Computed values

PBE run on low-temperature 4H-strontium manganite, +1.5% biaxial strain in the (001) plane (remark: not the ground state) finished: largest spin moment on one atom = 2.772 μB [measured: SrMnO3 (C2221): ordered moment = 2.27 μB (for Mn, at a low temperature, by neutron diffraction, on a powder)]
PBEsol run on monoclinic IrRuLi₄O₆ (space group C2), +2.4% biaxial strain in the (010) plane, other dimensions held finished: largest spin moment on one atom = 1.279 μB